{"compound": "orthorhombic NiLa", "space_group": "Cmcm", "method": "GGA-PBEsol", "E_f [eV atom⁻¹]": -0.29, "experiment": "formation enthalpy -49.6 kJ/mol, or -0.257 eV/atom (298 K, high temperature calorimetry)"}
{"compound": "rhombohedral Rh₂O₃", "space_group": "R3̄c", "method": "r²SCAN", "E_f [eV atom⁻¹]": -0.90, "experiment": "Rh2O3 (phase not stated): formation enthalpy -0.7939 eV/atom (298 K)"}
{"compound": "CdI2-type GeI₂", "space_group": "P3̄m1", "method": "HSE06+D3", "E_f [eV atom⁻¹]": -0.32, "experiment": "formation enthalpy -92 kJ/mol (298 K)"}
{"compound": "orthorhombic Cd₃Cs₂Te₄", "space_group": "Ibam", "method": "HSEsol", "E_f [eV atom⁻¹]": -0.83}
{"compound": "YbCl2", "space_group": "Pbca", "method": "HSEsol", "E_f [eV atom⁻¹]": -2.55, "experiment": "formation enthalpy -800 kJ/mol (298 K)"}
{"compound": "monoclinic FeTe₂O₅Br", "space_group": "P2₁/c", "method": "r2SCAN, corrected for spin-orbit coupling", "E_f [eV atom⁻¹]": -1.14}
{"compound": "spinel Sc₂CdS₄", "method": "BLYP", "E_f [eV atom⁻¹]": -1.66}
{"compound": "orthorhombic KTiO₅As", "space_group": "Pna2₁", "method": "r2SCAN0", "E_f [eV atom⁻¹]": -2.40}
{"compound": "NiO", "space_group": "Fm-3m", "method": "vdW-DF2", "E_f [eV atom⁻¹]": -0.94, "experiment": "formation enthalpy -244 kJ/mol (298 K)"}
{"compound": "monoclinic GaBa₂Se₄", "space_group": "P2₁/c", "method": "PBE+D3", "E_f [eV atom⁻¹]": -1.47}
{"compound": "cubic Laves phase Al₂Y", "method": "HSE06+D3", "E_f [eV atom⁻¹]": -0.63, "experiment": "formation enthalpy -151 kJ/mol (298 K)"}
{"compound": "inverse spinel Fe₂MgO₄", "space_group": "Imma", "method": "vdW-DF2", "E_f [eV atom⁻¹]": -2.05, "experiment": "Fe2MgO4 (magnesioferrite, Fd-3m): formation enthalpy -1440 kJ/mol, or -2.1323 eV/atom (298 K)"}
{"compound": "skutterudite IrAs₃", "method": "vdW-DF3-opt2", "E_f [eV atom⁻¹]": -0.38}
{"compound": "Cu2MnAl Heusler alloy", "space_group": "Fm-3m", "method": "RPBE", "E_f [eV atom⁻¹]": -0.15}
{"compound": "Ba2InSbSe5", "space_group": "Cmc21", "method": "BLYP", "E_f [eV atom⁻¹]": -1.21}
{"compound": "vulcanite CuTe", "method": "optB86b-vdW", "E_f [eV atom⁻¹]": -0.04, "experiment": "formation enthalpy -23.5 kJ/mol, or -0.122 eV per atom (give or take 0.016, at 298 K, from the electromotive force of cells)"}
{"compound": "CoPt3", "space_group": "Pm-3m", "method": "optB86b-vdW", "E_f [eV atom⁻¹]": -0.05}
{"compound": "Ni3Sn-type InSc₃", "method": "HSEsol", "E_f [eV atom⁻¹]": -0.37}
{"compound": "fergusonite NbSmO₄", "method": "r2SCAN0", "E_f [eV atom⁻¹]": -3.50}
{"compound": "Mn₂Nb Laves phase", "method": "HSE", "E_f [eV atom⁻¹]": 0.16, "experiment": "formation enthalpy -45.04 kJ/mol, or -0.1556 eV/atom (C14 Laves, MgZn2-type, 298 K, drop isoperibolic calorimetry in Ni bath)"}
{"compound": "Hg7InS6Cl5", "space_group": "P-1", "method": "BEEF-vdW", "E_f [eV atom⁻¹]": -0.43}
{"compound": "orthorhombic InI", "space_group": "Cmcm", "method": "HSEsol", "E_f [eV atom⁻¹]": -0.49, "experiment": "formation enthalpy -116.3 kJ/mol (298 K)"}
{"compound": "CsCl-type NH₄Cl", "space_group": "P4̄3m", "method": "RPBE", "E_f [eV atom⁻¹]": -0.50, "experiment": "NH4Cl (solid, Pm-3m): formation enthalpy -314.4 kJ/mol, or -0.5431 eV/atom (298 K)"}
{"compound": "zabuyelite (Li₂CO₃)", "method": "vdW-DF3-opt2", "E_f [eV atom⁻¹]": -2.04, "experiment": "formation enthalpy -1200 kJ/mol (thermochemical compilation)"}